First-principles data

Co5Ni (space group No. 6); WC; net magnetic moment μ: 1.43 μB per atom
MoNiAu2 (space group No. 99), neutral missing Mo atom, 32-site supercell, all Δμ = 0 relative to the elemental phases; HSE06 hybrid DFT (remark: doubtful: it includes the strain energy of another functional's geometry); E_form: 1.58 eV
V5Sn (space group No. 65); DFT-LDA (remark: doubtful: it includes the strain energy of another functional's geometry); formation enthalpy: -0.02 eV atom⁻¹
Zr2TaMoC4 (space group No. 1); r²SCAN+SOC; DOS within ~0.4 eV of EF: 0.354 states/eV per atom
Sc3InGaN5 (space group No. 44), (0 1 0) surface plane, 6.8-Å-thick slab; MS0; VBM depth below vacuum: 4.04 eV
fluorite-type UN2, (1 1 1) surface plane, 9.0-Å-thick slab; HSE06 hybrid DFT; calculated smallest direct gap: 1.838 eV
Ru3Pt4NiAl4 (space group No. 8); DFT (PBEsol); DOS within ~0.4 eV of EF: 0.757 states/eV per atom
Sc5AuCu4 (space group No. 123), (1 0 1) surface plane, 12.7-Å-thick slab; SCAN+rVV10; calculated E_gap: 0.00 eV
In4GaAs5 (space group No. 82), (1 0 0) surface plane, 14.2-Å-thick slab; r2SCAN meta-GGA; calculated E_gap: 1.00 eV; vs observed: Ga0.2In0.8As (alloy, F-43m): band gap = 0.51 eV (film, 300 K, direct, epitaxial single crystal on (100) GaAs, n = 1e17 to 1e18 cm-3, electroreflectance)
BaCuPS4 (space group No. 82), neutral missing P atom, simulation box of 28 atoms; DFT-LDA (remark: doubtful: the moment doesn't fit the electron count, so bands are partly filled on this k-mesh); total spin moment ms of the cell: 0.796 μB; largest local magnetic moment (spin contribution): 0.125 μB
Sr2TeSe5 (space group No. 35); r2SCAN meta-GGA; E_onset (α = 10 μm⁻¹): 2.060 eV; optical reflectivity at a wavelength of 589 nm: 34.90 %; refractive index at a wavelength of 589 nm: 3.821; absorption index k at 589 nm: 0.486; refractive index at a wavelength of 193 nm: 1.805; absorption index k at 193 nm: 1.807
Ag2AlTeSe4 (space group No. 1), Ge replacing Al, 1 out of 4; PET-OMAD-S (machine-learned potential); ΔE_sub: 0.81 eV
TaWSSe3 (space group No. 187), neutral missing Se atom (site 3 of 3), 36-site supercell, all Δμ = 0 relative to the elemental phases; optB88-vdW (remark: doubtful: it includes the strain energy of another functional's geometry); E_form: 3.12 eV
Nb6MoRu (space group No. 139), (1 0 0) surface plane, 6.8-Å-thick slab; DFT (PBEsol); surface energy per unit area: 2.71 J m-2
CoNi5 (space group No. 123), (1 1 0) surface plane, 6.9-Å-thick slab; HSE12; calculated E_gap: 0.00 eV
stannite-type Cu2ZnSnSe4, Te replacing Cu, 1 out of 8; HSE06 hybrid DFT (remark: doubtful: it includes the strain energy of another functional's geometry); ΔE_sub: 2.91 eV
triclinic CuWO4, (1 1 0) surface plane, 10.3-Å-thick slab; DFT (PBEsol) (remark: not the ground state); largest local magnetic moment (spin contribution): 0.634 μB; DOS within ~0.2 eV of EF: 0.358 states/eV per atom; spin polarization ratio near the Fermi energy: -13.72 %
CaRuAsF (space group No. 129), (1 0 1) surface plane, 10.8-Å-thick slab; GAM; workfunction: 3.92 eV
InAlSe2 (space group No. 140), P replacing Se, 1 out of 16; DFT (PBEsol); ΔE_sub: 1.43 eV
FrVTe2 (space group No. 15), (0 0 1) surface plane, 5.6-Å-thick slab; HSE06 hybrid DFT; largest local magnetic moment (spin contribution): 2.274 μB
TaW2Sn (space group No. 40); MACE-MPA-0 (machine-learned potential); polycrystalline shear wave velocity: 2.327 km/s; θD from the mean sound velocity: 301.9 K
Ti3Sn12S15P2Se13 (space group Cm), far pair; OFR2 (remark: doubtful: the moment doesn't fit the electron count, so bands are partly filled on this k-mesh); calculated HOMO-LUMO gap: 0.000 eV
CrRhPt14 (space group No. 123); r2SCAN meta-GGA (remark: doubtful); DOS within ~0.4 eV of EF: 1.246 states/eV per atom; spin polarization ratio near the Fermi energy: 17.40 %; largest local magnetic moment (spin contribution): 3.097 μB
Ti8Pb3SiN4 (space group R-3m); HSE06 hybrid DFT; V/N: 14.5 Å3/atom
TiRu2Ge, (110) surface slab, thickness of about 8 Å, with substitution of the outermost Ge by Sn; r2SCAN meta-GGA; workfunction: 4.30 eV
fergusonite LaNbO4 (space group C2/c), Hf substituting for Nb, 1 in 4; r²SCAN+D3(BJ); calculated widest gap in the density of states around EF: 3.956 eV; calculated HOMO-LUMO gap: 0.000 eV; vs observed: LaNbO4 (C2/c): optical gap = 4.35 eV (from a fit that allows for excitons, at an unstated temperature, by diffuse reflectance, on a powder)
AsP3, Se replacing As in a sheet, 1 out of 12; r2SCAN meta-GGA; total spin moment ms of the cell: 1 μB; largest local magnetic moment (spin contribution): 0.369 μB
MgCd4Se5 (space group Cm), (010) surface, 6.4 Å film; HSE06 hybrid DFT; calculated E_gap: 2.55 eV
K4Au4SeS7 (space group No. 44); HSE06 hybrid DFT; formation enthalpy: -0.60 eV atom⁻¹
Pt3Au (space group No. 47), (1 1 0) surface plane, 9.1-Å-thick slab; DFT (PBEsol); surface energy per unit area: 1.61 J m-2
RhPSe (space group No. 198); MGGAC; calculated smallest direct gap: 1.995 eV
Mg2Sc2Ir4B (space group No. 139), (1 0 1) surface plane, 4.7-Å-thick slab; DFT (PBEsol); DOS within ~0.2 eV of EF: 0.596 states/eV per atom